Simulation summary

According to rVV10, Hf3TaSe7Te (P3m1) has a density of states within about 0.4 eV of the Fermi energy of 0.290 states/eV per atom.
At the DFT-r2SCAN level, the neutral vacancy in hcp Hf (P6_3/mmc, hexagonal) (cell size N_atoms = 36) shows a density of states within about 0.4 eV of the Fermi energy of 0.809 states/eV per atom.
At the DFT-PBEsol level, NbTa3O8 (P2/m, monoclinic) shows a density of states within about 0.4 eV of the Fermi energy of 0.425 states/eV per atom.
According to DFT-PBE, a neutral vacancy on the Co sublattice in Ta2CoNiSi2 (R3m, rhombohedral) (cell size N_atoms = 24) has a density of states within about 0.4 eV of the Fermi energy of 0.292 states/eV per atom.
At the DFT-PBE level, Sc2Ta2AlGa3Si4 (C2) shows a density of states within about 0.4 eV of the Fermi energy of 0.645 states/eV per atom and an energy relative to the composition-weighted average of ScTaGa2Si2 and ScTaAl2Si2 in their C2 forms of 0.897 meV/atom.
At the GFN1-xTB (tight binding) level, the neutral Ge self-interstitial in Si3CGe2 (Cm, monoclinic) (cell size N_atoms = 36) shows a density of states within about 0.4 eV of the Fermi energy of 0.089 states/eV per atom.
According to PW91, hcp Cd (P6_3/mmc, hexagonal) has a density of states within about 0.4 eV of the Fermi energy of 0.270 states/eV per atom.
According to DFT-r2SCAN, GaBPAs (R3m, rhombohedral) has a density of states within about 0.4 eV of the Fermi energy of 0.062 states/eV per atom.
At the DFT-PBE level, Pt substituting for Fe in Fe2Ni (I4/mmm, tetragonal) (biaxial ε_∥ = -2% on (001), doping level 1/18) shows a density of states within about 0.4 eV of the Fermi energy of 0.856 states/eV per atom, a spin polarisation in the vicinity of the Fermi level of -19.62 %, a net spin magnetisation per cell of 47.73 μB and a largest local magnetic moment (spin contribution) of 2.509 μB.
According to LAK, Gd3AlC (Pm-3m, cubic) has a density of states within about 0.4 eV of the Fermi energy of 0.359 states/eV per atom, a spin polarisation in the vicinity of the Fermi level of -15.72 % and a largest local magnetic moment (spin contribution) of 6.771 μB.
At the AM05 level, Ge3Sn (P3m1) shows a density of states within about 0.4 eV of the Fermi energy of 0.115 states/eV per atom.
According to DFT-PBE, Zr4AsP7 (Pm) has a density of states within about 0.4 eV of the Fermi energy of 0.180 states/eV per atom.
According to optB88-vdW, MnPd2Li (Fm-3m, cubic) has a density of states within about 0.4 eV of the Fermi energy of 0.325 states/eV per atom, a spin polarisation in the vicinity of the Fermi level of -16.04 % and a largest local magnetic moment (spin contribution) of 3.784 μB.
At the DFT-r2SCAN level, a neutral vacancy on the Nb sublattice in ZrNbCN (R3m, rhombohedral) (cell size N_atoms = 28) shows a density of states within about 0.4 eV of the Fermi energy of 0.249 states/eV per atom.
At the DFT-PBEsol level, Ge substituting for P in Ca2Sc2CP2 (P-6m2, hexagonal) (12.5% Ge substitution) shows a density of states within about 0.4 eV of the Fermi energy of 0.355 states/eV per atom.
At the DFT (LDA) level, a neutral vacancy on the Se sublattice in NbSe2 (P6_3/mmc, hexagonal) (cell size N_atoms = 24) (remark: doubtful) shows a density of states within about 0.4 eV of the Fermi energy of 0.573 states/eV per atom.
According to DFT (LDA), LiSc (P4/mmm) has a density of states within about 0.4 eV of the Fermi energy of 1.152 states/eV per atom.
According to DFT-r2SCAN, Pb substituting for Sn in β-Sn (I41/amd) (12.5% Pb) has a density of states within about 0.4 eV of the Fermi energy of 0.464 states/eV per atom.
According to DFT-PBE, Al substituting for Zn in Zn2La (Fd-3m, cubic) (6.25% Al substitution) has a density of states within about 0.4 eV of the Fermi energy of 0.611 states/eV per atom.
At the r²SCAN+rVV10 level, WTi3Si3Ge (Pm) shows a density of states within about 0.4 eV of the Fermi energy of 0.498 states/eV per atom.
According to rVV10, a neutral H interstitial in PtPdSe4 (P2/m, monoclinic) (cell size N_atoms = 24) has a density of states within about 0.4 eV of the Fermi energy of 0.387 states/eV per atom.
At the DFT-PBEsol level, a neutral C interstitial in TiPdGe (P31m, trigonal) (cell size N_atoms = 27) shows a density of states within about 0.4 eV of the Fermi energy of 0.582 states/eV per atom.
According to LAK, a neutral N interstitial in HgIn (R-3m) (32-atom cell) (remark: doubtful) has a density of states within about 0.4 eV of the Fermi energy of 0.374 states/eV per atom.
At the DFT-r2SCAN level, Cs substituting for K in KCu4Se3 (P4/mmm, tetragonal) (1 of 4 replaced) shows a density of states within about 0.4 eV of the Fermi energy of 0.485 states/eV per atom.
According to DFT-PBE, O substituting for N (site 4 of 5) in Ta4NbN5 (Amm2, orthorhombic) (10% O substitution) (remark: doubtful) has a density of states within about 0.4 eV of the Fermi energy of 0.147 states/eV per atom.
According to PBE+D3(BJ), As substituting for S (next to 3 Nb) in TaNbS2Se2 (P3m1, trigonal) (25% As substitution) has a density of states within about 0.4 eV of the Fermi energy of 0.748 states/eV per atom.
At the DFT-PBEsol level, a neutral N vacancy (next to 5 Nb and 1 Ta) in TaNb3N4 (Pmm2) (32-atom cell) shows a density of states within about 0.4 eV of the Fermi energy of 0.293 states/eV per atom.
At the RPBE level, CoNi3Si8 (Pm-3m, cubic) (remark: doubtful) shows a density of states within about 0.4 eV of the Fermi energy of 0.163 states/eV per atom.
At the DFT (LDA) level, Sc3SnC (Pm-3m) shows a density of states within about 0.4 eV of the Fermi energy of 0.456 states/eV per atom.
At the DFT-PBE level, a neutral vacancy on the Zr sublattice (site 2 of 2) in HfZr2TiN4 (R3m, rhombohedral) (cell size N_atoms = 32) shows a density of states within about 0.4 eV of the Fermi energy of 0.302 states/eV per atom.
At the DFT-PBE level, fcc Ni shows a density of states within about 0.4 eV of the Fermi energy of 1.550 states/eV per atom, a spin polarisation in the vicinity of the Fermi level of -68.38 %, a largest local magnetic moment (spin contribution) of 0.654 μB, an isotropically averaged Drude plasma energy of 6.949 eV and a direction-averaged ρλ of 4.176 10⁻¹⁶ Ω m². Measurements on Ni (Fm-3m) find an ordered moment of 0.6 μB (for Ni, reduced to saturation at 0 K) and a plasma energy of 4.9 eV. Measurements on Ni (Fm-3m) find a product of resistivity and mean free path of 18.3 10⁻¹⁶ Ω m² (film, 295 K, by Fuchs' model, Fuchs-Sondheimer fit of resistivity against thickness).
According to DFT-r2SCAN, Al substituting for Si (site 2 of 7) in Si7C6Ge (Cm) (7.14% Al) has a density of states within about 0.4 eV of the Fermi energy of 0.018 states/eV per atom.